DFT results

Measurements on Xe (Fm-3m) at ambient pressure find a band gap of 9.3 eV (exciton series limit in absorption and reflection).
Q: What does rVV10 give for Xe (#194) (at 2 GPa)?
A: The calculated minimum vertical band gap is 5.942 eV.

Task: estimate the M08-HX result for Cd₃Mg₃S₄Se₂ (#156).
Answer: calculated minimum vertical band gap 4.528 eV

In the lab, unstrained GeMgO3 (Pbca) shows an optical gap of 5.68 eV (polycrystal, 295 K, diffuse reflectance).
Q: What does CAM-B3LYP give for GeMgO₃ (#61) (-2.25% biaxial strain in the (001) plane)?
A: The calculated minimum vertical band gap is 8.467 eV, the E(ε) − E(0) is 8.556 meV atom⁻¹ and the mean in-plane normal stress in the tension-positive convention is -5.521 GPa.

When Al4C4Si (P63mc) is measured, the smallest direct gap is 3.2 eV (hexagonal wurtzite-type Al4C4Si, phase modulated spectroscopic ellipsometry).
Q: What does PBEsol give for α-Al₄C₄Si?
A: The calculated minimum vertical band gap is 1.696 eV.

Task: estimate the r²SCAN result for Cu₂NaS₄Sb (#121).
Answer: calculated minimum vertical band gap 0.572 eV

Q: What does HSE06 give for Na₂NbO₄Tl (#121)?
A: The calculated minimum vertical band gap is 4.734 eV and the orientationally averaged effective hole mass (harmonic average) is 2.163 m_e.

Task: estimate the HSE06 result for C₄Ca₃MgN₈ (#166).
Answer: calculated minimum vertical band gap 5.246 eV, orientationally averaged effective hole mass (harmonic average) 0.897 m_e, Voigt–Reuss–Hill shear modulus 25.68 GPa, isotropic Young's modulus in the Voigt–Reuss–Hill (VRH) scheme 69.42 GPa, C11 111.6 GPa and C12 37.59 GPa

Task: estimate the mBJ result for Al₃Ca₃O₁₄SbSn₂ (#150).
Answer: calculated minimum vertical band gap 4.654 eV

Q: What does vdW-DF2 give for HfMo₄O₁₆Zr (#5) (-1% biaxial strain in the (001) plane)?
A: The calculated minimum vertical band gap is 3.012 eV.

Q: What does r²SCAN0 give for Li2PbF6 (P-31m)?
A: The calculated minimum vertical band gap is 6.465 eV.

Task: estimate the PBEsol result for FrRb2VTe4 (I-42m) (on the lattice of FrRb2TaTe4).
Answer: calculated minimum vertical band gap 0.663 eV

Q: What does optB88-vdW give for Cl₆CsKNaY (#216) (on the lattice of CsRbNaYCl6)?
A: The calculated minimum vertical band gap is 5.021 eV.

As measured, TeZn (F-43m) has a band gap of 2.26 eV.
Q: What does PBEsol give for TeZn (#160)?
A: The calculated minimum vertical band gap is 1.258 eV.

Q: What does AM05 give for LaAlSe2 (Cm) (at 6 GPa) (remark: doubtful: the gap is so narrow that the bands may be crossed or inverted)?
A: The calculated minimum vertical band gap is 0.423 eV.

Task: estimate the HSE06 result for Ge₂K₂O₇PbSr (#143).
Answer: calculated minimum vertical band gap 4.812 eV and median optical excitation energy 10.12 eV

Q: What does DD-r²SCANH give for Ga₂HfMgO₆ (#146)?
A: The calculated minimum vertical band gap is 6.559 eV.

Q: What does r²SCANh give for Al₈As₅PSb₂ (#160)?
A: The calculated minimum vertical band gap is 1.651 eV.

Task: estimate the HSE06 result for Ga3NAs2 (I-4m2) (-0.8% biaxial strain in the (001) plane).
Answer: calculated minimum vertical band gap 0.202 eV

Task: estimate the HSE06 result for BaHfS₄Sr (#65) (+0.5% biaxial strain in the (001) plane).
Answer: calculated minimum vertical band gap 1.546 eV, E(ε) − E(0) 0.445 meV atom⁻¹ and mean in-plane normal stress in the tension-positive convention 0.528 GPa

Task: estimate the HSE06 result for O₇Sb₂Zn₂ (#12) (-1.2% uniaxial strain along [001]).
Answer: calculated minimum vertical band gap 3.629 eV, orientationally averaged effective hole mass (harmonic average) 2.654 m_e, E(ε) − E(0) 0.296 meV atom⁻¹ and applied uniaxial stress (σ > 0 for tension) -0.427 GPa

Q: What does HSE12 give for C₅FeS₅ (#15)?
A: The calculated minimum vertical band gap is 3.177 eV and the orientationally averaged effective hole mass (harmonic average) is 1.772 m_e.

Q: What does LDA give for Ag₃CuSe₂ (#166)?
A: The calculated minimum vertical band gap is 1.050 eV.

Task: estimate the HSE12 result for Tl2VSCl5 (I4mm) (+1% biaxial strain in the (001) plane).
Answer: calculated minimum vertical band gap 2.525 eV

Q: What does evGW0@r²SCAN give for C5H4Br2OS2 (C2/c)?
A: The calculated minimum vertical band gap is 4.829 eV.

Q: What does HSE06+D3(BJ) give for Hf₂S₆Ti (#12) (on the lattice of Hf2TiSe6)?
A: The calculated minimum vertical band gap is 1.602 eV.

Task: estimate the TASK result for orthorhombic SiS2 (Ibam).
Answer: calculated minimum vertical band gap 4.693 eV

Task: estimate the LC-ωPBE result for B₂Ge₂H₁₂N₂ (#14) (at 2 GPa).
Answer: calculated minimum vertical band gap 9.914 eV

Task: estimate the r²SCAN result for Li6PO5I (F-43m).
Answer: calculated minimum vertical band gap 6.241 eV

Q: What does HSE06 give for B6NP5 (Pmm2) (-1.5% biaxial strain in the (001) plane)?
A: The calculated minimum vertical band gap is 1.768 eV, the median optical excitation energy is 7.630 eV, the E(ε) − E(0) is 6.879 meV atom⁻¹ and the mean in-plane normal stress in the tension-positive convention is -6.981 GPa.

Q: What does HSE06 give for Au₃InO₆ (#2)?
A: The calculated minimum vertical band gap is 2.652 eV.

Task: estimate the HSE06 result for Au₂Cl₈CsK (#5) (+3% shear strain between [010] and [001]).
Answer: calculated minimum vertical band gap 3.366 eV, E(ε) − E(0) 0.499 meV atom⁻¹ and shearing stress 0.164 GPa

Q: What does HSE06 give for AlBGa₃P₅ (#160)?
A: The calculated minimum vertical band gap is 1.508 eV and the orientationally averaged effective hole mass (harmonic average) is 0.263 m_e.